First-principles data

PBE gives Ba2ZrTe4 (I4/mmm) a calculated band gap of 0.00 eV.

optB88-vdW predicts that trigonal TiW<sub>2</sub>MoS<sub>8</sub> (P3m1, trigonal) (-3% uniaxial strain along [11-20]) has an energy relative to the unstrained cell of 10.80 meV/atom and a uniaxial stress, positive in tension of -6.504 GPa.

r2SCAN+rVV10 predicts that orthorhombic CoAuIn<sub>2</sub> (Cmmm, orthorhombic) (+3% biaxial strain in the (100) plane) (remark: doubtful: the average over energy may be far from the value at the Fermi level itself, and can even change the other way) has a density of states within about 0.4 eV of the Fermi level of 0.404 states/eV per atom and a spin polarisation near the Fermi level of -23.51 %.

rev-vdW-DF2 predicts that GeBi2Sb2Te7 (P3m1) has a volume of 32.5 Å³ per atom.

PET-OMat-S (machine-learned potential) predicts that α-pentatantalum trisilicide (I4/mcm, tetragonal) has a volume of 16.0 Å³ per atom. In the lab, Ta5Si3 (I4/mcm) shows a volume of 15.76 Å³/atom (diffraction).

PBE gives orthorhombic BiTaO<sub>4</sub> (bismuth orthotantalate) (Cmc2<sub>1</sub>, orthorhombic) (+1.5% uniaxial strain along [100], other dimensions held) a mean distance to the nearest neighbour of 2.041 Å, a shortest distance from O to its first shell of neighbours of 1.896 Å and a longest distance from O to its first shell of neighbours of 2.417 Å.

rVV10 predicts that 2H-tungsten(IV) selenide has an electron effective mass of 0.52 electron masses.

PBE predicts that tetragonal ordered Hf<sub>1.5</sub>Zr<sub>0.5</sub>CN (P4mm, tetragonal) (on the lattice of Hf3TiC2N2) has a mean distance to the nearest neighbour of 2.233 Å and a mean distance from the Zr site to its 6 nearest neighbours of 2.266 Å.

r2SCAN predicts that wurtzite indium mononitride (P6<sub>3</sub>mc, hexagonal) has a volume of 15.6 Å³ per atom. When InN (P63mc) is measured, the volume is 15.39 Å³/atom (diffraction).

MACE-MPA-0 (machine-learned potential) gives BaSnTi2O6 (P4/mmm) (remark: without LO-TO splitting) a highest zone-center phonon of 648 cm⁻¹.

PET-OMat-S (machine-learned potential) gives monoclinic HfSiC<sub>2</sub> (Pm, monoclinic) a shear modulus (Hill average) of 47.01 GPa, a Young's modulus (Hill average) of 127.6 GPa, a Poisson's ratio (Hill average) of 0.357, a longitudinal speed of sound in a polycrystal of 5.261 km/s, a transverse speed of sound in a polycrystal of 2.479 km/s and an elastic Debye temperature of 357.8 K.

PET-OMAD-S (machine-learned potential) predicts that Zr3Nb2Al3 (P63/mcm) has a formation energy of -0.35 eV per atom.

PBE predicts that TiMo (R-3m) (at 3 GPa) has a volume of 16.1 Å³ per atom.

SevenNet-l3i5 (machine-learned potential) gives GaAl2B3N6 (P3m1) (+1.5% shear strain between [11-20] and [1-100]) an energy relative to the unstrained cell of 0.167 meV/atom and a shear stress of 0.460 GPa.

PBEsol predicts that tetragonal ordered Al<sub>0.2</sub>Sc<sub>0.8</sub>N (I4/m, tetragonal) (+0.75% uniaxial strain along [001]) has a volume of 10.7 Å³ per atom.

AM05 gives rhombohedral ScBi<sub>2</sub>AlO<sub>6</sub> (R3, rhombohedral) an electron effective mass of 0.56 electron masses.